Calculated properties

1. orthorhombic Cu₂SnTe₃ (Imm2), +3% biaxial strain in the (010) plane, other dimensions held: HSE12s (remark: doubtful) computed band gap 0.3 eV
2. tetragonal Sc₁₀CuAu (I4/mmm): PET-OMat-S (machine-learned potential) formation energy -0.1 eV per atom
3. chalcopyrite CuInSe₂: PBEsol (remark: doubtful) lattice thermal conductivity along the c axis at 300 K 7.593 W/(m K) [measured: thermal conductivity 0.086 W/(cm K), or 8.6 W/(m K) (273 K)]
4. tetragonal ordered Cd₀.₂Mg₀.₈O (I-4m2): LDA mean electron effective mass 0.34 electron masses
5. tetragonal Li₇O₂Cl₃ (I4/mmm), on the lattice of Li7O2Br3: r2SCAN static dielectric constant 39
6. hexagonal Sc₂S (P6₃mc): r²SCAN+SOC formation energy -1.4 eV per atom
7. rhombohedral SrY₂Al₉ (R-3m), on the lattice of LaY2Al9: M06-SX density of states within about 0.4 eV of the Fermi level 0.328 states/eV per atom
8. triclinic GaBr₂I (P-1), at 2 GPa: HSE06+D3 volume 32 Å³ per atom
9. cubic Cu₇Si (Fm-3m): PET-OMAD-S (machine-learned potential) (remark: without LO-TO splitting) highest zone-center phonon frequency 276 cm⁻¹
10. tetragonal CaSnP₂ (I-42d): PET-OMat-S (machine-learned potential) (remark: without LO-TO splitting) highest zone-center phonon frequency 337 cm⁻¹
11. tetragonal Ta₃In (P4/mmm), +1.2% biaxial strain in the (100) plane: MS2 volume 19 Å³ per atom
12. HfZrBr8 (P2): LDA (remark: doubtful: it includes the strain energy of another functional's geometry) energy of mixing from ZrBr4 and HfBr4 in the P2/c structure -0.072 meV/atom
13. tetragonal Al₂TeSe₄ (I4/m): PET-OMAD-S (machine-learned potential) (remark: without LO-TO splitting) highest zone-center phonon frequency 396 cm⁻¹
14. orthorhombic B₄P₃N (Imm2), +1% biaxial strain in the (010) plane: r²SCAN+rVV10 (remark: without LO-TO splitting) highest zone-center phonon frequency 1125 cm⁻¹
15. MgHg5S3Se3 (P3m1): PET-MAD-S 1.6+D3(BJ) (machine-learned potential) bulk modulus 53 GPa
16. tetragonal CaH₂ (P4₂/mnm): LDA volume 15 Å³ per atom [measured: CaH2 (Pnma): volume 11.98 Å³/atom (diffraction)]
17. trigonal Hf₃Zn₂Ga (P-3m1): BEEF-vdW formation energy -0.2 eV per atom
18. cubic ScAuPtZn (F-43m): LDA volume 16 Å³ per atom
19. monoclinic K₂SnCd₂Te₄ (C2/m): PET-OMat-S (machine-learned potential) volume 36 Å³ per atom
20. WRh2Al (I4/mmm), on the lattice of TaRh2Al: PBEsol+DMFT largest lasting moment of a d shell in the paramagnet 0.092 μB, largest instantaneous moment of a d shell 1.232 μB, mass enhancement of the quasiparticles 1.065
21. tetragonal MgRh₂NiC (P4/mmm), -1.6% biaxial strain in the (110) plane: HISS computed band gap 0.0 eV
22. hexagonal Ti₄AuAsO₂ (P-6m2): MACE-MPA-0 (machine-learned potential) (remark: doubtful: it relaxed to a cell whose proportions differ from the given one's by over 8%) elastic constant C44 68.17 GPa, Poisson's ratio (Hill average) 0.375, longitudinal speed of sound in a polycrystal 5.241 km/s, transverse speed of sound in a polycrystal 2.347 km/s, elastic Debye temperature 334.2 K
23. tetragonal MgPt₅P (P4/mmm): PET-OMat-S (machine-learned potential) volume 16 Å³ per atom
24. cubic Mo₆PtGa (Pm-3): PET-OMat-S (machine-learned potential) longitudinal speed of sound in a polycrystal 5.446 km/s, transverse speed of sound in a polycrystal 2.725 km/s, elastic Debye temperature 364.8 K